DFT results

We ran GGA-PBE on ZnSiO3 in Imm2 and found that its volume is 9.1 A^3/atom. In experiments on ZnSiO3 (C2/c), the volume is 11.05 Å³/atom (diffraction).

We ran HSEsol on ScPb2TaS6 in Fm-3m and found that its computed band gap is 0.73 eV.

When CoPtNi4Cu2 in P3m1 (5 GPa) is calculated with GGA-PBEsol, the computed band gap is 0.00 eV.

When CdBeSSe in P3m1 is calculated with RPBE, the bulk elastic modulus is 56 GPa.

When In3GaS6 in R3 ((0001) in-plane biaxial strain of +3%) is calculated with revTPSS (remark: doubtful: the gap is so narrow that the bands may be inverted), the hole effective mass (harmonic mean over directions) is 0.731 m₀.

We ran GGA-PBEsol on Ga4AlAs5 in Imm2 (ε_[100] = -0.75%, uniaxial) and found that its maximum first-shell bond length around gallium is 2.467 angstrom and its strain averaged over the two transverse directions is 0.184 %.

We ran HSE on Pb3SnTi2O9 in Cmm2 and found that its computed band gap is 3.42 eV.

We ran GGA-PBEsol on SiO2 in P6222 and found that its lattice constant a is 5.083 angstrom, its c-axis lattice parameter is 5.563 angstrom, its mass per unit volume is 2.404 g/cm³, its mean distance to the closest neighbouring atom is 1.617 angstrom, its shortest bond length from O to its first coordination sphere is 1.617 angstrom and its maximum first-shell bond length around oxygen is 1.617 angstrom. Experimentally, SiO2 (P6222) has a = 5, c = 5.5 Å (β-quartz) and a density of 2.53 g/cm³ (β-quartz, high-temperature phase).

When TaNbAl6 in C2/m (4 GPa) is calculated with MACE-MPA-0 (machine-learned potential), the volume is 15.0 A^3/atom.

When cuprite copper(I) oxide ((110) in-plane biaxial strain of -1.2%) is calculated with rigid-ion Morse (force field) (remark: without LO-TO splitting), the ω_max(Γ) is 721 1/cm. Measurements on unstrained Cu2O (cuprite, Pn-3m) find a highest zone-centre phonon of 605 cm⁻¹ (single crystal, infrared reflectance with Kramers-Kronig transformation).

When MoZn3 in Pm-3m is calculated with rev-vdW-DF2, the D(E) averaged from about 0.2 eV below to about 0.2 eV above E_F is 0.252 states/eV per atom, the VRH shear modulus G is 77.94 GPa, the isotropic Young's modulus in the Voigt–Reuss–Hill (VRH) scheme is 197.9 GPa, the elastic modulus C11 is 218.5 GPa, the elastic modulus C12 is 105.6 GPa and the elastic modulus C44 is 96.78 GPa.

When Te5Se7 in P1 (+1% biaxial strain in the (001) plane) is calculated with GGA-PBEsol, the lattice constant a is 5.562 angstrom, the unit-cell parameter b is 8.286 angstrom, the c-axis lattice parameter is 8.226 angstrom, the mass per unit volume is 6.034 g/cm³, the mean distance to the closest neighbouring atom is 2.564 angstrom and the shortest bond length from Se to its first coordination sphere is 2.473 angstrom.

We ran LDA on SnHg3Se3Te in P4mm and found that its heat of formation is -0.19 eV atom⁻¹.

When a nanosheet of gallium(II) sulfide (+4.5% equibiaxial in-plane strain) is calculated with GGA-PBE (remark: doubtful), the hole effective mass (harmonic mean over directions) is 1.740 m₀.

When Hf2ZrVSe8 in P-3m1 is calculated with PBE+D3(BJ), the lattice constant a is 3.649 angstrom, the c-axis lattice parameter is 23.83 angstrom, the mass per unit volume is 6.834 g/cm³, the mean distance to the closest neighbouring atom is 2.631 angstrom, the shortest bond length from Se to its first coordination sphere is 2.543 angstrom and the maximum first-shell bond length around selenium is 2.669 angstrom.

We ran HSE06@PBE on Sr2H3I in P-3m1 (ε_[1-100] = -2%, uniaxial) and found that its computed smallest valence-to-conduction band gap at the same k-point is 3.624 eV.